Computed values

Calculations on vanadium dioxyfluoride (VO₂F) [#9] with r²SCAN yield a bulk modulus B of 31 GPa.
With r²SCAN, we obtain for the (170) surface plane of YCuGaSi [#63] a surface energy of 1.36 J/m2.
With r2SCAN+rVV10, we obtain for Cs₂AgVSe₄ [#72] a net magnetic moment μ of 0.00 μB/atom.
Calculations on YAsO₃ [#14] with r2SCAN+rVV10 yield a bulk modulus B of 44 GPa.
Calculations on Rb₃Lu₅Ta₂O₁₄ [#63] with r2SCANh yield a calculated minimum vertical gap between the valence and conduction bands of 5.18 eV, a ρ of 6.47 g/cm^3 and an energy above the convex hull of competing phases of 92 meV/atom.
With r²SCAN, we obtain for Rb₃ReO₅ [#2] (gap: HSE06, wavelength: 589, thickness: 500) a calculated Kane energy at the minimum direct band gap of 0.15 eV.
Calculations on Zr₂Ag₅B₂ [#164] (spin-orbit: if heavy) with r²SCAN yield a ρ_ph(300 K) along the most conductive axis of 11.95 micro-ohm cm, an electrical resistivity anisotropy ratio (max/min) of 5.93, a r2SCAN Ziman electron-phonon resistivity at 77 K, SOC-corrected where applicable of 2.89 micro-ohm cm, a r2SCAN phonon-limited temperature coefficient of resistivity α at 300 K with any correction for spin-orbit coupling of 0.366 % per K, a r2SCAN Drude scattering time τ of electrons at 300 K, including any SOC correction of 15.8 fs and a plasma frequency (r2SCAN, with any SOC correction) of 4.32 eV.
Calculations on LiHg₂Cd₄Ga [#140] with r²SCAN yield a ρ of 9.01 g/cm^3, an energy above the convex hull of competing phases of 57 meV/atom, a cohesive energy E_c of 1.26 eV/atom and a density of states at the Fermi level of 0.29 per eV per atom.
Calculations on K₈Ba₄Y₄Se₁₁SI₃Br [#11] (gap: HSE06, wavelength: 193, period: 100, width: 30, height: 150) with r2SCAN with the gap of HSE06, with independent particles yield a n_film(193 nm) of 2.21 and a film k at 193 nm of 1.17.
With Boltzmann equation in PET-MAD, on a structure that the potential relaxed and DFT didn't, we obtain for BaCu₂O₄ [#88] (temperature: 300) an isotropic average of the lattice thermal conductivity κ_l at 300 K from MLP-based BTE calculations of 6.23 W/m·K, a κ_ph at 300 K along the most thermally conductive direction, from the BTE using a machine learning potential (MLP) of 6.48 W/m·K, a Boltzmann-transport lattice thermal conductivity κ_l along the poorest-conducting direction at 300 K from a machine-learned force field of 5.72 W/m·K, a max-to-min anisotropy ratio of the phonon thermal conductivity at 300 K from BTE calculations with a machine-learned force field of 1.13, an average isotopically pure lattice thermal conductivity at 300 K (BTE, machine-learning potential) of 6.26 W/m·K and a MLIP-BTE average phonon linewidth normalized by frequency at 300 K of 1.99 %.
With HSE06, we obtain for Ba2WO5 [Pnma] a calculated bandgap of 4.27 eV. Experiment gives Ba2WO5 (Pnma) a band gap of 3.9 eV (powder, UV-vis diffuse reflectance).
Calculations on antimony pentasulfide (Sb₂S₅) [#4] with HSE06 yield a calculated bandgap of 2.29 eV.
With r²SCAN, we obtain for the (111) surface plane of NaB₁₂ [#225] (another cut) a surface energy of 2.80 J/m2.
Calculations on lead metastannate (PbSnO₃) [#161] with r2SCAN+rVV10 yield a calculated bandgap of 2.22 eV. Experiment gives PbSnO3 (Fd-3m) a band gap of 2.8 eV (powder, UV-vis diffuse reflectance).
Calculations on FeW₂O₆ [#2] with r2SCAN+U yield an atomic volume of 12.0 Å^3/atom.
With r²SCAN, we obtain for zinc-blende beryllium oxide (temperature: 300, grain: 2) a lattice contribution to the c-axis thermal conductivity at 300 K from Boltzmann transport theory at the r2SCAN level of 459.05 W/m·K. When BeO (P63mc) is measured, the thermal conductivity is 250 W/(m K) (substrate).